Calculated properties

Calculations on ordered Fe2NiIn0.5Ga0.5 (space group P-4m2) with PBEsol yield a unit-cell parameter a of 4.059 Å, a c-axis lattice parameter of 5.910 Å, a D_calc of 8.959 g/cm³ and an avg. NN distance r_NN of 2.483 Å. Calculations on SeO2 (space group Pmc21) with HSE06+D3 yield a unit-cell parameter a of 5.071 Å, a lattice parameter b of 4.502 Å, a D_calc of 4.138 g/cm³, an avg. NN distance r_NN of 1.676 Å, a shortest O–neighbor distance in the first coordination shell of 1.617 Å and a maximum first-shell O–neighbour separation r_max of 1.791 Å. Experiment gives SeO2 (selenolite, tetragonal, P42/mbc) a density of 4.161 g/cm³ (299 K, X-ray diffraction). Calculations on Co2NiCu3Sn2 (space group Pm) (uniaxial [001] strain of +1%) with PBEsol yield a unit-cell parameter a of 4.610 Å, a lattice parameter b of 4.217 Å, a c-axis lattice parameter of 5.368 Å, a D_calc of 9.620 g/cm³, an avg. NN distance r_NN of 2.548 Å and a shortest Co–neighbor distance in the first coordination shell of 2.520 Å. With r²SCAN, we obtain for Sr3ZrTiRuO9 (space group Amm2) a unit-cell parameter a of 4.008 Å, a lattice parameter b of 5.642 Å, a c-axis lattice parameter of 16.93 Å, a D_calc of 5.614 g/cm³ and an avg. NN distance r_NN of 2.117 Å. Calculations on ordered Mg0.5Cd0.5S (space group P4/mmm) (P = 3 GPa) with HSE06 yield a unit-cell parameter a of 3.735 Å, a c-axis lattice parameter of 5.287 Å, a D_calc of 4.521 g/cm³, an avg. NN distance r_NN of 2.641 Å, a shortest Mg–neighbor distance in the first coordination shell of 2.641 Å and a maximum first-shell Mg–neighbour separation r_max of 2.643 Å. With r²SCAN, we obtain for CoPt3GeSi3 (space group Pm) (-0.8% biaxial strain in the (010) plane) a unit-cell parameter a of 5.376 Å, a lattice parameter b of 3.592 Å, a c-axis lattice parameter of 5.963 Å, a D_calc of 11.55 g/cm³, an avg. NN distance r_NN of 2.357 Å and a shortest Co–neighbor distance in the first coordination shell of 2.319 Å. With PBE+U, we obtain for Cs2NiGe2O6 (space group C2221) a unit-cell parameter a of 6.988 Å, a lattice parameter b of 10.29 Å and a c-axis lattice parameter of 11.15 Å. Calculations on In6AlP3As4 (space group R3m) (at 1 GPa) with r²SCAN yield a unit-cell parameter a of 3.877 Å, a c-axis lattice parameter of 67.88 Å, a D_calc of 6.248 g/cm³, an avg. NN distance r_NN of 2.735 Å, a shortest As–neighbor distance in the first coordination shell of 2.791 Å and a maximum first-shell As–neighbour separation r_max of 2.834 Å. With r²SCAN, we obtain for WCo2Ni (space group P4/mmm) (uniaxial [001] strain of +1.2%) a unit-cell parameter a of 3.610 Å, a c-axis lattice parameter of 3.511 Å, a D_calc of 13.08 g/cm³, an avg. NN distance r_NN of 2.518 Å, a shortest Ni–neighbor distance in the first coordination shell of 2.518 Å and a maximum first-shell Ni–neighbour separation r_max of 2.553 Å. With PBEsol, we obtain for Co3Cu3Sn2 (space group Pmmm) (uniaxial [010] strain of +1%) a unit-cell parameter a of 3.759 Å, a lattice parameter b of 3.818 Å, a c-axis lattice parameter of 7.193 Å, a D_calc of 9.729 g/cm³, an avg. NN distance r_NN of 2.597 Å and a shortest Sn–neighbor distance in the first coordination shell of 2.601 Å. With PBEsol, we obtain for NaCl3 (space group R-3m) (uniaxial [1-100] strain of -0.5%) (remark: doubtful) a unit-cell parameter a of 4.353 Å and a c-axis lattice parameter of 21.23 Å. With r²SCAN, we obtain for Cu2CdSiS4 (space group Ama2) a unit-cell parameter a of 7.530 Å, a lattice parameter b of 7.473 Å, a c-axis lattice parameter of 11.35 Å, a D_calc of 4.117 g/cm³ and an avg. NN distance r_NN of 2.214 Å. Experimentally, Cu2CdSiS4 (orthorhombic, Pmn21) has a density of 4.27 g/cm³ (X-ray density). With HSE06+D3, we obtain for C2HgN2 (space group I-42d) a unit-cell parameter a of 9.638 Å, a c-axis lattice parameter of 8.995 Å, a D_calc of 4.016 g/cm³, an avg. NN distance r_NN of 1.332 Å, a shortest N–neighbor distance in the first coordination shell of 1.155 Å and a maximum first-shell N–neighbour separation r_max of 1.155 Å. Experiment gives it a = 9.692, c = 8.902 Å (diffraction) and a density of 3.996 g/cm³ (tetragonal, 298 K). With r²SCAN+D3(BJ), we obtain for TiRe2S4Se2 (space group P3m1) (P = 2 GPa) a unit-cell parameter a of 3.311 Å, a c-axis lattice parameter of 18.17 Å, a D_calc of 6.799 g/cm³, an avg. NN distance r_NN of 2.430 Å, a shortest Se–neighbor distance in the first coordination shell of 2.512 Å and a maximum first-shell Se–neighbour separation r_max of 2.518 Å. With r²SCAN, we obtain for Y8Te3 (space group C2/m) a unit-cell parameter a of 31.40 Å, a lattice parameter b of 4.096 Å, a c-axis lattice parameter of 24.46 Å, a D_calc of 5.495 g/cm³, an avg. NN distance r_NN of 3.157 Å and a ∠(a, c) of the conventional cell of 122.8 deg. In experiments on it, a = 31.153, b = 4.07, c = 24.375 Å (296 K, Guinier X-ray powder diffraction, on the paper's own axes). Calculations on Sc2IrAgAl4 (space group Amm2) with r²SCAN yield a unit-cell parameter a of 6.803 Å, a lattice parameter b of 4.197 Å, a c-axis lattice parameter of 9.822 Å, a D_calc of 5.896 g/cm³ and an avg. NN distance r_NN of 2.602 Å. With r²SCAN, we obtain for Bi2Sn3Sb6 (space group R3m) (P = 1 GPa) a unit-cell parameter a of 4.385 Å, a c-axis lattice parameter of 59.99 Å, a D_calc of 7.502 g/cm³, an avg. NN distance r_NN of 3.003 Å, a shortest Bi–neighbor distance in the first coordination shell of 3.021 Å and a maximum first-shell Bi–neighbour separation r_max of 3.368 Å. Calculations on W2FeB2 (space group P4/mbm) (uniaxial [001] strain of +0.5%) with PBEsol yield a unit-cell parameter a of 5.700 Å, a c-axis lattice parameter of 3.173 Å, a D_calc of 14.34 g/cm³, an avg. NN distance r_NN of 2.118 Å, a shortest W–neighbor distance in the first coordination shell of 2.304 Å and a maximum first-shell W–neighbour separation r_max of 2.331 Å. Experimentally, unstrained W2FeB2 (P4/mbm) has a = 5.69, c = 3.162 Å. Calculations on K2PdHg2Cl8 (space group C2/m) (-1.5% (100) biaxial strain) with HSE06 yield a unit-cell parameter a of 11.43 Å, a lattice parameter b of 6.809 Å, a c-axis lattice parameter of 9.975 Å, a D_calc of 3.885 g/cm³, an avg. NN distance r_NN of 2.465 Å and a shortest K–neighbor distance in the first coordination shell of 3.284 Å. With HSE06, we obtain for wolframite-type GaTaO4 (+1% (001) biaxial strain) a unit-cell parameter a of 4.642 Å, a lattice parameter b of 5.628 Å, a c-axis lattice parameter of 4.924 Å, a D_calc of 8.124 g/cm³, an avg. NN distance r_NN of 1.933 Å and a shortest Ga–neighbor distance in the first coordination shell of 1.963 Å. As measured, GaTaO4 (P2/c) has a = 4.593, b = 5.569, c = 4.965 Å (298 K, synchrotron powder XRD, on the paper's own axes). Calculations on ZrSnTe4 (space group Cmc21) with r²SCAN+rVV10 yield a unit-cell parameter a of 4.080 Å, a lattice parameter b of 16.48 Å, a c-axis lattice parameter of 11.47 Å, a D_calc of 6.202 g/cm³ and an avg. NN distance r_NN of 2.836 Å. With r²SCAN, we obtain for MgPd3 (space group Pmmn) a unit-cell parameter a of 4.541 Å, a lattice parameter b of 5.638 Å, a c-axis lattice parameter of 4.779 Å, a D_calc of 9.326 g/cm³, an avg. NN distance r_NN of 2.760 Å and a shortest Pd–neighbor distance in the first coordination shell of 2.757 Å. With r²SCAN, we obtain for TiMnV4Mo2 (space group Pmmn) (-1.6% (001) biaxial strain) a unit-cell parameter a of 2.969 Å, a lattice parameter b of 4.312 Å, a c-axis lattice parameter of 17.09 Å, a D_calc of 7.567 g/cm³, an avg. NN distance r_NN of 2.538 Å and a shortest Ti–neighbor distance in the first coordination shell of 2.618 Å. With r²SCAN, we obtain for BaLa2FeS5 (space group I4/mcm) (NSP calculation) a unit-cell parameter a of 7.901 Å, a c-axis lattice parameter of 13.51 Å, a D_calc of 4.971 g/cm³ and an avg. NN distance r_NN of 2.545 Å. With r²SCAN, we obtain for La2FeAlO6 (space group C2/m) a unit-cell parameter a of 9.449 Å, a lattice parameter b of 5.447 Å, a c-axis lattice parameter of 5.496 Å, a D_calc of 6.580 g/cm³, an avg. NN distance r_NN of 2.014 Å and a ∠(a, c) of the conventional cell of 125.4 deg. With PBEsol, we obtain for LuAlTa2O8 (space group P2) a unit-cell parameter a of 4.745 Å, a lattice parameter b of 5.637 Å, a c-axis lattice parameter of 5.059 Å, a D_calc of 8.492 g/cm³, an avg. NN distance r_NN of 1.937 Å and a ∠(a, c) of the conventional cell of 90.95 deg. Calculations on C2Si3 (space group Imma) (at 3 GPa) with r²SCAN yield a unit-cell parameter a of 3.157 Å, a lattice parameter b of 3.191 Å, a c-axis lattice parameter of 23.95 Å, a D_calc of 2.980 g/cm³, an avg. NN distance r_NN of 1.880 Å and a shortest Si–neighbor distance in the first coordination shell of 1.885 Å. Calculations on CeMnFeGe2 (space group I-4m2) with PBEsol yield a unit-cell parameter a of 3.958 Å, a c-axis lattice parameter of 10.39 Å, a D_calc of 8.079 g/cm³ and an avg. NN distance r_NN of 2.512 Å. Calculations on Ta7Co6 (space group R-3m) (+3% uniaxial strain along [0001]) with r²SCAN yield a unit-cell parameter a of 4.896 Å, a c-axis lattice parameter of 26.82 Å, a D_calc of 14.50 g/cm³, an avg. NN distance r_NN of 2.559 Å, a shortest Co–neighbor distance in the first coordination shell of 2.394 Å and a maximum first-shell Co–neighbour separation r_max of 3.002 Å. Calculations on BaAgN (space group C2/c) (+2.4% uniaxial strain along [010]) with r²SCAN yield a unit-cell parameter a of 15.16 Å, a lattice parameter b of 5.964 Å, a c-axis lattice parameter of 9.426 Å, a D_calc of 6.253 g/cm³, an avg. NN distance r_NN of 2.328 Å and a shortest Ba–neighbor distance in the first coordination shell of 2.763 Å. Calculations on PtAg3Cu4 (space group Pmm2) (+0.5% (100) biaxial strain) with r²SCAN yield a unit-cell parameter a of 3.823 Å, a lattice parameter b of 3.993 Å, a c-axis lattice parameter of 7.461 Å, a D_calc of 11.27 g/cm³, an avg. NN distance r_NN of 2.626 Å and a shortest Pt–neighbor distance in the first coordination shell of 2.608 Å. Calculations on Ta4Au (space group Fmmm) with r²SCAN yield a unit-cell parameter a of 3.446 Å, a lattice parameter b of 4.569 Å, a c-axis lattice parameter of 22.72 Å, a D_calc of 17.10 g/cm³, an avg. NN distance r_NN of 2.833 Å and a shortest Au–neighbor distance in the first coordination shell of 2.855 Å.